When MgTl₂ZnF₆ (P4/mmm, no. 123) is calculated with WC, the calculated maximum gap around the Fermi energy is 3.621 eV and the calculated electronic gap between occupied and empty levels is 3.621 eV.

When iridium incorporated on the aluminum sublattice in chalcopyrite silver aluminium sulfide (1 in 8) is calculated with HSE06 (remark: doubtful), the calculated maximum gap around the Fermi energy is 0.627 eV. Measurements on AgAlS2 (I-42d) find a band gap of 3.19 eV (the energy of the direct band-edge exciton, at 300 K, by thermoreflectance spectroscopy, on a single crystal).

When MgGeSn₂O₆ (R3, no. 146) is calculated with GW (G₀W₀@HSE06), the calculated maximum gap around the Fermi energy is 3.802 eV and the calculated electronic gap between occupied and empty levels is 3.802 eV.

When neutral antisite arsenic on the gallium sublattice (next to 2 As and 2 P) in Ga₄NPAs₂ (Amm2, no. 38) (32-atom cell) is calculated with r2SCANh, the calculated maximum gap around the Fermi energy is 0.760 eV and the calculated electronic gap between occupied and empty levels is 0.760 eV.

When Mo substituting for Y in beta-Y2Si2O7 (C2/m) (1 in 6) is calculated with HSE06, the calculated maximum gap around the Fermi energy is 3.915 eV, the calculated electronic gap between occupied and empty levels is 3.915 eV and the net magnetic moment of the simulation cell (spin only) is 3 Bohr magnetons.

When neutral antisite sulfur on the selenium sublattice (site 2 of 2) in ordered CdS₀.₅Se₀.₅ (Cm, no. 8) (32-atom cell) is calculated with HSE06, the calculated maximum gap around the Fermi energy is 1.785 eV and the calculated electronic gap between occupied and empty levels is 1.785 eV.

When neutral antisite cesium on the rubidium sublattice in CsRb₂Au₃As₂ (R3̄m, no. 166) (32-atom cell) is calculated with PBEsol, the calculated maximum gap around the Fermi energy is 1.092 eV and the calculated electronic gap between occupied and empty levels is 1.092 eV.

We ran HSE06 on antimony incorporated on the selenium sublattice in Zn₃Se₂Te (Imm2, no. 44) (1 in 10) and found that its calculated maximum gap around the Fermi energy is 1.818 eV and its calculated electronic gap between occupied and empty levels is 0.000 eV.

We ran M06-2X on zinc hexafluorotitanate (R3̄, no. 148) and found that its calculated maximum gap around the Fermi energy is 10.83 eV and its calculated electronic gap between occupied and empty levels is 10.83 eV.

We ran HSE06 on ordered Mg₀.₂₅Zn₀.₇₅Se (P4̄3m, no. 215) and found that its calculated maximum gap around the Fermi energy is 2.647 eV and its calculated electronic gap between occupied and empty levels is 2.647 eV.

We ran optB86b-vdW on Pb substituting for Tl in Tl2ZrBr6 (R-3) (1 in 8) and found that its calculated maximum gap around the Fermi energy is 2.520 eV and its calculated electronic gap between occupied and empty levels is 0.000 eV.

We ran TM on B-tantala and found that its calculated maximum gap around the Fermi energy is 3.277 eV and its calculated electronic gap between occupied and empty levels is 3.277 eV. As measured, Ta2O5 (phase not stated) has a band gap of 4.0 eV.

We ran r2SCAN on P substituting for S (next to 1 Hf and 2 Sn) in a sheet of HfSnS4 (6.25% P) and found that its calculated maximum gap around the Fermi energy is 0.964 eV and its calculated electronic gap between occupied and empty levels is 0.964 eV.

We ran DSH on chlorine incorporated on the selenium sublattice (site 3 of 3) in ordered SiS₀.₅Se₁.₅ (Cm, no. 8) (1 in 18) and found that its calculated maximum gap around the Fermi energy is 2.355 eV, its calculated electronic gap between occupied and empty levels is 1.537 eV, its net magnetic moment of the simulation cell (spin only) is 1 Bohr magnetons and its max. atomic spin moment ms is 0.147 Bohr magnetons.

We ran r2SCAN+D3(BJ) on MgSe₂ (Pnnm, no. 58) and found that its calculated maximum gap around the Fermi energy is 1.506 eV and its calculated electronic gap between occupied and empty levels is 1.506 eV.

When platinum incorporated on the molybdenum sublattice in powellite (calcium molybdate) (1 in 4) is calculated with HSE06 (remark: doubtful), the calculated maximum gap around the Fermi energy is 1.699 eV. Experimentally, undoped CaMoO4 (I41/a) has a band gap of 3.87 eV (powder, optical band gap).